Simulation summary

rhodium telluride (RhTe) (Fm-3m, No. 225) | GGA-PBE | V/N: 20.8 A^3/atom; vs experiment: RhTe (P63/mmc): volume 19.51 Å³/atom (diffraction)
Mg2GeSiN4 (Pc) | DFT-LDA | V/N: 11.0 A^3/atom
FeGa3 (P42/mnm) | r²SCAN | V/N: 15.5 A^3/atom; vs experiment: volume 16.12 Å³/atom (diffraction)
strontium iron zinc fluoride (Sr2Fe2Zn5F18) (P-1, No. 2) | PBE+U | V/N: 13.3 A^3/atom
indium gallium germanide (InGaGe) (P63/mmc, No. 194) | PBE+D3 | V/N: 23.1 A^3/atom
AgGaS2 (Amm2) | GGA-PBEsol | V/N: 19.0 A^3/atom; vs experiment: AgGaS2 (I-42d): volume 21.15 Å³/atom (diffraction)
HfSn3O6 (P4/mmm) | revTPSS | V/N: 13.7 A^3/atom
Mg3CdO4 (C2/m) | MACE-MPA-0 (machine-learned potential) | V/N: 10.7 A^3/atom
scandium lutetium aluminum oxide (Sc2LuAlO6) (P-6m2, No. 187) | MACE-MPA-0+D3(BJ) (machine-learned potential) | V/N: 11.9 A^3/atom
In-Pt compound InPt (Pm-3m, No. 221) | GGA-PBEsol | V/N: 17.4 A^3/atom
B1 AlN | revTPSS | V/N: 8.3 A^3/atom; vs experiment: AlN (P63mc): volume 10.43 Å³/atom (diffraction)
Ir-Co-Pt compound IrCo2Pt (I-4m2, No. 119), +1% biaxial strain in the (100) plane | GGA-PBEsol | V/N: 12.6 A^3/atom
PbSb2Te4 (R-3m, No. 166), +1.5% biaxial strain in the (0001) plane | rev-vdW-DF2 | V/N: 33.7 A^3/atom
Pb4SSe3 (Pmmm, No. 47) | GGA-PBE | V/N: 29.3 A^3/atom
Mg4SiGe (P4/mmm, No. 123), -1.5% uniaxial strain along [100] | PET-MAD-S 1.6+D3(BJ) (machine-learned potential) | V/N: 20.7 A^3/atom
strontium titanium hafnium oxide (SrTi2HfO6) (Imm2, No. 44) | SevenNet-0 (machine-learned potential) | V/N: 12.0 A^3/atom